antifluorite sodium telluride by HSE06+D3 -> lattice constant a 7.071 Å; vs experiment: a = 7.33 Å (CaF2 type)
euclase (BeAlSiO4(OH)) by PBE0 -> lattice constant a 4.631 Å, b-axis length 14.338 Å, lattice constant c 4.777 Å, angle between the a and c axes 100.28 deg; vs experiment: c = 4.633 Å (euclase, monoclinic, single crystal, 300 K, P21/a setting, single-crystal XRD, on the paper's own axes)
trigonal Zn3In2S6 (space group P3m1, no. 156) by vdW-DF3-opt2 -> lattice constant a 3.872 Å, lattice constant c 18.278 Å; vs experiment: a = 3.87, c = 18.9 Å (X-ray diffraction)
AlB2-type chromium diboride by revPBE -> lattice constant a 2.971 Å, lattice constant c 3.073 Å; vs experiment: a = 2.972 Å (C32)
K2CrO4 (space group Pnma) by r2SCAN+D3 -> lattice constant a 7.590 Å, b-axis length 5.797 Å, lattice constant c 10.264 Å; vs experiment: a = 7.663, b = 5.922, c = 10.388 Å (diffraction, on the paper's own axes)
rutile-type manganese(II) fluoride by DFT (PBEsol) -> lattice constant a 4.854 Å, lattice constant c 3.273 Å; vs experiment: a = 4.87, c = 3.31 Å (tetragonal)
rhombohedral antimony triiodide by optB88-vdW -> lattice constant a 7.479 Å, lattice constant c 20.706 Å; vs experiment: a = 7.5, c = 20.93 Å (DO5)
mixed-valence perovskite CsAuI3 by BEEF-vdW -> lattice constant a 8.609 Å, lattice constant c 12.596 Å; vs experiment: a = 8.285, c = 12.085 Å (tetragonal distorted perovskite, single crystal, 298 K, single-crystal X-ray diffraction)
dimorphite (tetraarsenic trisulfide) by vdW-DF2 -> lattice constant a 9.337 Å, b-axis length 8.717 Å, lattice constant c 10.617 Å; vs experiment: a = 9.12, b = 7.99, c = 10.1 Å (diffraction, on the paper's own axes)
hexagonal MnPtGa (space group P6_3/mmc, no. 194) by optB88-vdW -> lattice constant a 4.345 Å, lattice constant c 5.529 Å; vs experiment: a = 4.328, c = 5.576 Å (diffraction)
empressite (AgTe) by hybrid DFT (HSE06) -> lattice constant a 20.317 Å, b-axis length 8.916 Å, lattice constant c 4.749 Å; vs experiment: a = 20.1, b = 8.882, c = 4.614 Å (diffraction, on the paper's own axes)
indium nitride by BEEF-vdW -> lattice constant a 3.595 Å, lattice constant c 5.819 Å; vs experiment: a = 3.545, c = 5.703 Å (wurtzite, 298 K)
rock-salt YSb (space group Fm-3m) by revPBE -> lattice constant a 6.247 Å; vs experiment: a = 6.165 Å (diffraction)
tetragonal Li2PbGeS4 (space group I-42m, no. 121) by MS2 -> lattice constant a 6.495 Å, lattice constant c 7.795 Å; vs experiment: a = 6.522, c = 7.76 Å
tetragonal Re2Al (space group I4/mmm, no. 139) by PBE+D3 -> lattice constant a 2.977 Å, lattice constant c 9.546 Å; vs experiment: a = 2.98, c = 9.58 Å (powder)
BaHgS2 (space group Pmc21) by optB88-vdW -> lattice constant a 4.235 Å, b-axis length 14.468 Å, lattice constant c 7.373 Å; vs experiment: a = 4.217, b = 14.409, c = 7.335 Å (296 K, diffraction, on the paper's own axes)